Task: estimate the SevenNet-l3i5 (machine-learned potential) result for TiNbCSi (R3m, No. 160).
Answer: bulk modulus B0 157 GPa

Q: What does PET-OMat-S (machine-learned potential) give for EuMnSb2 (I4/mmm, No. 139) (remark: not the ground state)?
A: The bulk modulus B0 is 17 GPa.

Q: What does MACE-MPA-0+D3(BJ) (machine-learned potential) give for In2GaAlO6 (R3, No. 146)?
A: The bulk modulus B0 is 174 GPa.

Task: estimate the PET-OMAD-S (machine-learned potential) result for HgBeS2 (P4/mmm, No. 123).
Answer: bulk modulus B0 92 GPa

Task: estimate the PET-OMat-S (machine-learned potential) result for Mn4P (Pm-3m, No. 221) (remark: not the ground state).
Answer: bulk modulus B0 53 GPa

Task: estimate the WC result for fcc cobalt metal.
Answer: bulk modulus B0 237 GPa
As measured, Co (Fm-3m) has a bulk modulus of 182 GPa (300 K).

Q: What does EAM (force field) give for L12 Ag3Au?
A: The bulk modulus B0 is 113 GPa.

Q: What does GGA-PBE give for SrHg (Pm-3m, No. 221)?
A: The bulk modulus B0 is 28 GPa.

Q: What does PET-OMat-S (machine-learned potential) give for CrHf4NbN6 (P-3m1, No. 164)?
A: The bulk modulus B0 is 253 GPa.

Q: What does SevenNet-0 (machine-learned potential) give for Zr5C2N3 (C2/m, No. 12)?
A: The bulk modulus B0 is 232 GPa.

Q: What does PET-MAD-S 1.6 (machine-learned potential) give for rock salt vanadium(III) nitride (Fm-3m, No. 225)?
A: The bulk modulus B0 is 283 GPa.
Experimentally, VN (B1, Fm-3m) has a bulk modulus of 268 GPa (film on MgO substrate, may not reflect bulk value).

Task: estimate the PET-OMAD-S (machine-learned potential) result for YSc2In2N5 (R3m, No. 160).
Answer: bulk modulus B0 178 GPa

Q: What does SevenNet-l3i5 (machine-learned potential) give for PbFe2HfO6 (R3, No. 146)?
A: The bulk modulus B0 is 122 GPa.

Task: estimate the PET-OMAD-S (machine-learned potential) result for Ti2VC3 (Immm, No. 71).
Answer: bulk modulus B0 245 GPa

Q: What does r2SCAN meta-GGA give for Zn3SSeTe (P3m1, No. 156)?
A: The bulk modulus B0 is 62 GPa.

Task: estimate the DFT-LDA result for CaIn (Pm-3m, No. 221).
Answer: bulk modulus B0 43 GPa

Q: What does GGA-PBEsol give for wurtzite SiGe (P6_3mc, No. 186)?
A: The bulk modulus B0 is 82 GPa.

Q: What does PET-OMAD-S (machine-learned potential) give for Laves phase RbBi2?
A: The bulk modulus B0 is 30 GPa.

Q: What does SevenNet-0 (machine-learned potential) give for Sc2BiAlO6 (R3, No. 146)?
A: The bulk modulus B0 is 152 GPa.

Q: What does GGA-PBE give for Al3PAsSb (Imm2, No. 44)?
A: The bulk modulus B0 is 64 GPa.

Q: What does PET-OMat-S (machine-learned potential) give for Ga5AlSb6 (Pm, No. 6)?
A: The bulk modulus B0 is 47 GPa.

Task: estimate the GFN1-xTB (tight binding) result for TiSi5N8 (I-4, No. 82).
Answer: bulk modulus B0 200 GPa

Q: What does DFT-LDA give for Zr2CP (P4/mmm, No. 123)?
A: The bulk modulus B0 is 188 GPa.

Task: estimate the GGA-PBEsol result for GaN (gallium mononitride) (Fm-3m, No. 225) (constrained to the ScN lattice).
Answer: bulk modulus B0 88 GPa
In experiments on GaN (rock salt, Fm-3m), the bulk modulus is 208 GPa (high-pressure phase, bulk sample, high-pressure X-ray diffraction).